Simulation summary

[HSE06 hybrid DFT] triclinic ZrO2SCl4 (space group P-1, triclinic): calculated smallest valence-to-conduction band separation at the same k-point = 3.49 eV
[PBEsol, Reuss's bound at 300 K] LiAuGa (space group P63/mmc): B_R (300 K, PBEsol) = 70.8 GPa
[PBEsol+DMFT at 600 K with a fixed double counting] orthorhombic ZnFe4B4 (space group Immm, orthorhombic), double counting: fixed, kelvin: 600: magnetic-ion contribution to the states at the poorer edge of the DMFT gap (0 if there is no gap or a wide band sets it) = 0.0 %
[HSE06 hybrid DFT] rhombohedral NbBiPb2O6 (space group R3, rhombohedral): calculated bandgap energy = 3.92 eV
[HSE06 hybrid DFT] tetragonal BaRb3HTe2 (space group I4mm, tetragonal): calculated smallest valence-to-conduction band separation at the same k-point = 2.72 eV
[HSE06 hybrid DFT] tetragonal IrBa2H5 (space group I4mm, tetragonal): calculated bandgap energy = 0.79 eV
[r2SCAN meta-GGA] tetragonal Rh2SrP2 (space group I4/mmm, tetragonal), no spin: volumetric mass density = 6.39 g/cc, cohesive energy = 4.94 eV atom⁻¹, total DOS at the Fermi energy = 0.577 per eV per atom
[optB86b-vdW] monoclinic nitrosonium tetrafluoroborate (space group Cm, monoclinic): calculated bandgap energy = 2.75 eV
[r2SCAN meta-GGA] monoclinic Ni5Pr2B4 (space group C2/m, monoclinic): volumetric mass density = 7.50 g/cc, energy relative to the most stable decomposition products = -1 meV atom⁻¹, total DOS at the Fermi energy = 0.46 per eV per atom
[r2SCAN meta-GGA] YbCu2Si2 (space group I4/mmm): minimum over directions of the r2SCAN phonon-limited resistivity ρ at room temperature = 7.30 uOhm cm
[r2SCAN meta-GGA] post-aragonite barium carbonate: frequency of the highest optical mode at q = 0 neglecting LO–TO splitting = 1450 cm⁻¹, frequency of the most intense Raman mode in the 120–400 cm⁻¹ range = 152 cm⁻¹, scattering efficiency S of the strongest band at Raman shifts from 120 to 400 cm⁻¹ = 111.1 10⁻⁹ per cm and steradian, Raman efficiency summed over all non-longitudinal modes between 120 and 400 cm⁻¹ = 133.0 10⁻⁹ per cm and steradian, peak area of the strongest Raman mode in the 120–400 cm⁻¹ region normalized to the area of the entire spectrum = 53 % [measured: BaCO3 (Pnma): highest zone-centre phonon 1520 cm⁻¹ (unpolarised Raman)]
[r2SCAN meta-GGA] cubic InY3C (space group Pm-3m, cubic): volumetric mass density = 5.49 g/cc, energy relative to the most stable decomposition products = -110 meV atom⁻¹, cohesive energy = 5.17 eV atom⁻¹, total DOS at the Fermi energy = 0.07 per eV per atom
[r2SCAN meta-GGA] KMgAlF6 (space group Imma): ε_inf = 1.84, lowest optic-mode frequency ω_opt,min = -48 cm⁻¹, frequency of the highest optical mode at the Γ point (LO–TO splitting included) = 720 cm⁻¹
[HSE06 hybrid DFT] NaHf2N3 (space group Cmcm): calculated bandgap energy = 1.63 eV
[PBEsol with the coupling to phonons] tetragonal BaRaSb (space group I4/mmm, tetragonal): Sommerfeld constant γ = 8.30 mJ/(mol K²)
[Boltzmann equation in PET-MAD, on a structure that the potential relaxed and DFT didn't] trigonal Y4O5S (space group P-3m1, trigonal), temperature: 300: direction-averaged lattice thermal conductivity at room temperature from the phonon BTE with a machine-learning interatomic potential = 4.34 W/(m·K), largest principal value of the lattice thermal conductivity tensor at room temperature (machine learning interatomic potential, phonon BTE) = 4.87 W/(m·K), lowest directional lattice thermal conductivity at room temperature from the Boltzmann transport equation with a machine-learning interatomic potential = 3.29 W/(m·K), ratio of largest to smallest principal lattice thermal conductivity at room temperature from the phonon Boltzmann equation with a machine-learnt potential = 1.48, isotopically pure mean κ_L at room temperature (MLIP, BTE) = 4.36 W/(m·K), MLIP-BTE average phonon linewidth normalized by frequency at room temperature = 2.8 %
[Boltzmann equation in PET-MAD, on a structure that the potential relaxed and DFT didn't] rhombohedral LaNaSe2 (space group R-3m, rhombohedral), temperature: 300: MLIP-BTE fraction of phonon thermal conductivity arising from intermode tunneling at room temperature = 3 %, τ_4ph⁻¹/τ_tot⁻¹ for heat-carrying phonons at room temperature (machine-learned potential, Boltzmann equation) = 13 %, thermal-conductivity-weighted median phonon mean free path at room temperature from the BTE with a machine-learning interatomic potential = 15.8 nm
[a sum over the Fermi surface (r2SCAN on LDA's structure, without spin-orbit coupling)] Pb2Ta3S6 (space group R3m): mean plasma frequency = 4.20 eV, minimum plasma frequency over all directions = 1.07 eV, largest principal plasma frequency = 5.09 eV, r.m.s. velocity on the Fermi surface = 5.61 10⁵ m/s, electron mean free path–resistivity product λρ_0 = 18.8 10⁻¹⁶ Ω m², ρλ along the best axis = 13.0 10⁻¹⁶ Ω m²
[r2SCAN+rVV10] tetragonal BiNaTe2 (space group I41/amd, tetragonal): calculated bandgap energy = 0.55 eV
[r2SCAN meta-GGA] monoclinic Pt9Pd6IrP2 (space group Cm, monoclinic): volume per atom = 14.9 Å3/atom
[HSE06 hybrid DFT] monoclinic W3O12B2 (space group P2, monoclinic): calculated bandgap energy = 3.63 eV
[r2SCAN meta-GGA] ThBiSb (space group I4/mmm): logarithmic average phonon frequency ω_log in r2SCAN = 9.2 meV, λ⟨ω²⟩ (r2SCAN) = 28 meV²
[r2SCAN meta-GGA] monoclinic InTeO3F (space group P21/c, monoclinic): ε_inf = 3.76
[r2SCAN+rVV10] Li11Si6As5Te22 (space group C2): ΔH_f = -0.44 eV atom⁻¹
[r2SCAN meta-GGA] rhombohedral InTl2Hg4 (space group R-3m, rhombohedral): total magnetic moment per atom = 0.00 Bohr magnetons per atom
[DFT (PBEsol)] cubic PtMgLiGe (space group F-43m, cubic): ΔH_f = -0.63 eV atom⁻¹
[r2SCAN meta-GGA] monoclinic CsSbAsF7 (space group Cm, monoclinic): volumetric mass density = 3.85 g/cc, cohesive energy = 3.77 eV atom⁻¹
[HSE06 hybrid DFT] LaIn3O6 (space group R-3): calculated bandgap energy = 4.00 eV
[r2SCAN+rVV10] cubic Ru3V4Ta (space group Im-3m, cubic): volumetric mass density = 10.44 g/cc, cohesive energy = 6.33 eV atom⁻¹, total DOS at the Fermi energy = 0.72 per eV per atom
[rev-vdW-DF2] rhombohedral Sn2TeI2 (space group R-3m, rhombohedral): ΔH_f = -0.42 eV atom⁻¹
[r2SCAN+rVV10] RbInSBr2 (space group Cmce): volume per atom = 32.5 Å3/atom
[r2SCAN meta-GGA] orthorhombic CaRbICl2 (space group Cmcm, orthorhombic): total magnetic moment per atom = 0.00 Bohr magnetons per atom